r²SCAN-L run on trigonal Pd9MgZn2 (P-3m1) finished: cell volume per atom = 15.1 Å^3/atom
PBEsol run on cubic Zr6In2N (Fm-3m) finished: νH = 0.402
PBEsol run on Ti3Ta2NbC6 (P-3m1) finished: ΔEf = -0.85 eV/atom
PBEsol run on Sc2ZrN (Immm) finished: cell volume per atom = 17.7 Å^3/atom
r2SCAN run on monoclinic Be4Si3CN8 (C2) finished: cell volume per atom = 8.1 Å^3/atom
SevenNet-l3i5 (machine-learned potential) run on NaCuF2 (R-3m) finished: cell volume per atom = 14.3 Å^3/atom
PBEsol run on BVO4 (I41/amd) finished: θD^el = 1046 K
GW (G0W0@PBE) run on 4H-tin disulfide finished: calculated band gap Eg = 2.10 eV; vs experimental value: band gap = 2.22 eV (4-layer polytype, optical absorption)
PBEsol run on trigonal Ta2ZrWC2 (P3m1) finished: basal-plane ρλ = 37.58 10⁻¹⁶ Ω m², ρ0λ along c = 66.00 10⁻¹⁶ Ω m², νH = 0.278, polycrystalline longitudinal sound velocity = 5.647 km s⁻¹, speed of sound (shear waves, polycrystal) = 3.134 km s⁻¹, θD^el = 432.3 K
LDA run on Bi2Ir (Fm-3m) finished: minimum optical phonon frequency ω_min at the Γ point (imaginary modes negative) = 118.7 cm⁻¹
HSE12 run on trigonal InGa3PSb3 (P3m1), +2% uniaxial deformation along [0001] finished: σ (uniaxial, tension positive) = 2.327 GPa
DD-r²SCANH run on tetragonal Na2ZnO2 (I4/mmm) finished: calculated direct band gap = 4.731 eV
HSE06 run on corundum V2O3 (R-3c), -3% biaxial strain in the (10-10) plane, other dimensions held finished: total magnetic moment per atom = 0.80 μB/atom
SevenNet-0 (machine-learned potential) run on monoclinic Lu7InO12 (Pm) finished: ΔEf = -3.32 eV/atom
r2SCAN run on B2 PdAl (Pm-3m), +1.2% biaxial strain in the (001) plane (remark: doubtful: the k-mesh, or the interpolation on it, may be too coarse) finished: density ρ = 7.759 g/cm^3, mean nearest-neighbour distance = 2.647 Å, shortest center-to-vertex distance in the Pd coordination polyhedron = 2.647 Å, distance from palladium to the furthest atom in its first coordination sphere = 2.647 Å, ε⊥ (normal to the (001) plane) = -1.901 %; vs experimental value: unstrained PdAl (cubic, Pm-3m): density = 7.812 g/cm³ (phase stable above 1128 K, X-ray)
vdW-DF3-opt1 run on trigonal Hf3SSe4Te (P3m1) finished: calculated band gap Eg = 0.00 eV
HSE06 run on antifluorite dimagnesium carbide (remark: without LO-TO splitting) finished: highest optical phonon frequency at Γ = 418 cm⁻¹
MS-B86bl run on cubic Ti3Pt (Pm-3n), (111) biaxial strain, ε = -1% finished: calculated band gap Eg = 0.00 eV; vs experimental value: unstrained Ti3Pt (Pm-3n): band gap = 0 eV (a metal, no gap)
LDA run on orthorhombic InGa2PAs2 (Imm2) finished: cell volume per atom = 23.1 Å^3/atom
PET-OMat-S (machine-learned potential) run on cubic Ta2RuRh (Fm-3m) finished: cell volume per atom = 16.2 Å^3/atom
PET-OMat-S (machine-learned potential) run on tetragonal Si7C (I-42m) finished: average lattice thermal conductivity at 300 K = 83.24 W/m·K, lattice thermal conductivity perpendicular to the c axis at 300 K = 88.53 W/m·K, c-axis phonon thermal conductivity κph at T = 300 K = 72.66 W/m·K, lattice thermal conductivity (κxx + κyy + κzz)/3 at 300 K with one isotope per element = 87.27 W/m·K
OFR2 run on CsKPbF6 (P3m1), -2% biaxial strain in the (0001) plane finished: energy difference ΔE with respect to the unstrained lattice = 2.184 meV atom⁻¹, mean in-plane stress (negative in compression) = -1.044 GPa
HSE06+D3(BJ) run on trigonal WVS3Se (P3m1) finished: cell volume per atom = 17.1 Å^3/atom
r2SCAN run on AgAlTe2 (R-3m), on the lattice of InAlTe2 finished: basal-plane ρλ = 62.55 10⁻¹⁶ Ω m², ρ0λ along c = 166.7 10⁻¹⁶ Ω m²
HSE06 run on orthorhombic CoAl3 (Cmcm) finished: near-Fermi-level density of states (DOS, window half-width ≈ 0.2 eV) = 0.295 states/eV per atom
r2SCAN run on tetragonal CdSb2 (I4122), (110) biaxial strain, ε = +1.5% (remark: without LO-TO splitting) finished: highest optical phonon frequency at Γ = 175 cm⁻¹
HSE06 run on rhombohedral Si2Al3 (R-3m), keeping the Ga2Al3 lattice finished: calculated band gap Eg = 0.00 eV
MS-B86bl run on MnFe2Al (Fm-3m), on the lattice of MnFe2Ga finished: total magnetic moment per atom = 0.50 μB/atom; vs experimental value: unstrained MnFe2Al (Fm-3m): saturation moment per atom = 0.33 μB (spontaneous magnetisation)
r2SCAN run on Li2PbGeS4 (I-42m) finished: cell volume per atom = 20.9 Å^3/atom
PBEsol run on CdHg5S2Se4 (P1), +0.5% biaxial strain in the (001) plane finished: calculated band gap Eg = 0.00 eV
PBEsol run on V5Si (R-3m) finished: ΔEf = -0.18 eV/atom
HSE06 run on tetragonal MgSc2Ir (P4/mmm) finished: minimum optical phonon frequency ω_min at the Γ point (imaginary modes negative) = 112.9 cm⁻¹